| Compound | Space group | Case | Theory | Remark | Result | observed |
|---|---|---|---|---|---|---|
| rubidium telluride | P63/mmc, hexagonal | 3 GPa | HSE06 | - | calculated band gap Eg 2.91 eV | Rb2Te (phase not stated) at ambient pressure: band gap 3.3 eV |
| BaTiCO | P3m1, trigonal | - | PW91 | - | volume per atom 18.8 Å3/atom | - |
| GaAlNAs | Pmm2, orthorhombic | - | AM05 | - | formation energy -0.32 eV per atom | - |
| LiZnAlF6 | P312, trigonal | - | PW91 | - | bulk modulus 85 GPa | - |
| La2RuAlO6 | P4/mmm, tetragonal | 12 GPa | PET-OMAD-S (machine-learned potential) | - | volume per atom 11.0 Å3/atom | - |
| BaSb2 | P21/m | +2.4% uniaxial strain along [001] | PBEsol | - | volume per atom 34.4 Å3/atom | - |
| Ta5CN4 | R-3m | at 3 GPa | PBEsol | - | mean density of states in a window of roughly ±0.2 eV centred on EF 0.372 states/eV per atom | - |
| In3GaAs3Bi | Amm2 | - | LDA | - | volume per atom 28.4 Å3/atom | - |
| In2AlN3 | P3m1 | +1% biaxial strain in the (0001) plane | AM05 | - | orientationally averaged effective hole mass (harmonic average) 0.224 m_e | - |
| IrCo | R-3m, rhombohedral | uniaxial strain ∥ [11-20]: +1.6%, transverse dimensions constant | AM05 | not the ground state | net magnetization 0.75 Bohr magnetons per atom | - |
| Cd3CTe | Pmmm, orthorhombic | - | LDA (VWN) | - | mean density of states in a window of roughly ±0.2 eV centred on EF 0.255 states/eV per atom | - |
| Sr4ZrHf3O12 | Pmmm, orthorhombic | 2 GPa | mBJ | - | me* 0.68 m_e | - |
| rock-salt zirconium nitride | Fm-3m, cubic | under uniaxial strain of -2.4% in the [110] direction | rev-vdW-DF2 | - | mean density of states in a window of roughly ±0.2 eV centred on EF 0.323 states/eV per atom; Fermi velocity averaged over the Fermi surface 10.22 10⁵ m/s; energy relative to the unstrained structure 7.170 meV/atom; uniaxial stress (+ tensile, − compressive) -8.236 GPa | - |
| IrRh2Co9 | P-62m, hexagonal | (0001) in-plane biaxial strain of +2.25%, no out-of-plane cell relaxation | PBE | - | net magnetization 1.44 Bohr magnetons per atom | - |
| L12 Pt3Ni | Pm-3m | +1% biaxial strain in the (001) plane | r2SCAN | - | mean density of states in a window of roughly ±0.4 eV centred on EF 1.204 states/eV per atom; maximum local spin moment 1.108 Bohr magnetons | - |
| ZrSn2 | Fddd, orthorhombic | - | PBE | - | a 5.722 Å; length of lattice vector b 9.688 Å; unit-cell edge length c 10.02 Å; volumetric mass density 7.862 g cm⁻³; mean NN distance 2.987 Å | a = 5.643, b = 9.574, c = 9.927 Å (C54 (TiSi2 type), powder XRD, on the paper's own axes) |